DFT results

Within HSE, Si substituting for Al (site 2 of 2) in MgAl4O7 (space group C2/c) (1 in 16) is found to have a calculated widest gap near the Fermi level of 5.804 eV and a calculated gap between filled and empty levels of 0.000 eV.
Within r²SCAN, the (101) surface of Fe2PtPdNi2 (space group P4/mmm) (7.7 Å film) is found to have a density of states within about 0.2 eV of the Fermi level of 0.802 states/eV per atom, a spin polarisation near the Fermi level of -55.07 % and a largest spin moment on one atom of 3.254 μB.
Experimentally, CaSb2O6 (P-31m) has a volume of 13.27 Å³/atom (294 K, diffraction). Within AM05, PbSb2O6-type CaSb2O6 (space group P-31m) is found to have a volume of 14 Å³ per atom.
The (10-10) surface of Mg3Y3Rh2Zn (space group P-62m) (6.4 Å film) was studied in HSE (remark: doubtful: it includes the strain energy of another functional's geometry), where its surface energy equals 1.2 J/m².
Ba8N4BrClI2 (space group P2/m) was studied in r²SCAN (remark: doubtful), where its hole mass (harmonic mean over directions) equals 1.644 m_e.
Within r²SCAN+SOC, Au substituting for Pt in PtGaGe (space group F-43m) (1 in 8) is found to have a density of states within about 0.4 eV of the Fermi level of 0.275 states/eV per atom.
Within r²SCAN+SOC, silicon on the carbon site (SiC) in W2Cr2CN3 (space group P-6m2) (on 1 of 4 sublattice sites) (remark: doubtful: it includes the strain energy of another functional's geometry) is found to have a substitution energy of 1.5 eV.
Pt5Cu3 (space group R-3m) was studied in optB88-vdW, where its density of states within about 0.4 eV of the Fermi level equals 0.780 states/eV per atom.
Within HSE, Se substituting for C in V4AlC2 (space group Cmcm) (1 in 12) is found to have a density of states within about 0.4 eV of the Fermi level of 0.410 states/eV per atom.
Within r²SCAN, the (100) surface of Ti2Pt2Pd (space group P4/mbm) (10.9 Å film) is found to have a surface energy of 2.3 J/m².
Within r²SCAN+rVV10, Y4GaTeSe2 (space group P2/m) is found to have a density of states within about 0.4 eV of the Fermi level of 0.351 states/eV per atom.
A (11-20)-oriented surface of ScPdGa (space group P-6m2) (13.1 Å thick film) was studied in r²SCAN-L, where its work function equals 4.3 eV.
Within HSE, a sheet of RhMnSe4 (space group P2/m) (1 layer) is found to have a calculated band gap of 0.0 eV.
FeB-type TiSi (space group Pnma) was studied in LAK, where its density of states within about 0.4 eV of the Fermi level equals 0.354 states/eV per atom.
Within HISS, a (110)-oriented surface of TiRu5Al4 (space group P4/mmm) (4.2 Å thick film) is found to have a calculated band gap of 0.0 eV.
Within SevenNet-0 (machine-learned potential), nickel on the palladium site (NiPd) in CaPdPtGe2 (space group I-4m2) (on 1 of 5 sublattice sites) is found to have a substitution energy of 0.3 eV.
Cd substituting for Al (14-fold site) in Ru2PtAl3 (space group Cmmm) (1 in 12) was studied in r²SCAN, where its lattice constant a equals 4.219 Å, its lattice constant b equals 12.66 Å, its lattice constant c equals 3.089 Å, its mean distance from the doped site to its 14 nearest neighbours equals 2.821 Å and its change in volume per atom equals 2.055 %.
Within r²SCAN, a neutral mercury-on-cadmium antisite (HgCd) in CdHg3S2Te2 (space group R3m) (32-atom supercell, elemental reference states) is found to have a formation energy of 0.7 eV.
FeRuCo4Ga8 (space group P4/mmm) was studied in PET-OMat-S (machine-learned potential), where its formation energy equals -0.2 eV per atom.
Sc2MnTeO8 (space group Cmmm) was studied in r²SCAN, where its lattice constant a equals 6.494 Å, its lattice constant b equals 6.799 Å and its lattice constant c equals 6.102 Å.
Within r²SCAN, Pt substituting for Pd in pyrite-type PdN2 (space group Pa-3) (1 in 16) is found to have a lattice constant a of 4.991 Å, a mean distance from the doped site to its 6 nearest neighbours of 2.163 Å and a change in volume per atom of -1.549 %.
Au3In3BiSb2 (space group P3m1) was studied in r²SCAN-L (remark: doubtful), where its density of states within about 0.4 eV of the Fermi level equals 0.431 states/eV per atom.
MgGa5 (space group C2/m) was studied in MACE-MPA-0 (machine-learned potential), where its volume equals 19 Å³ per atom.
Within GGA-PBEsol, NbTi5C6 (space group C2/m) is found to have a density of states within about 0.4 eV of the Fermi level of 0.222 states/eV per atom, a shear modulus (Hill average) of 203.6 GPa, a Young's modulus (Hill average) of 490.7 GPa, a Poisson's ratio (Hill average) of 0.205, a longitudinal speed of sound in a polycrystal of 9.949 km/s and a transverse speed of sound in a polycrystal of 6.061 km/s.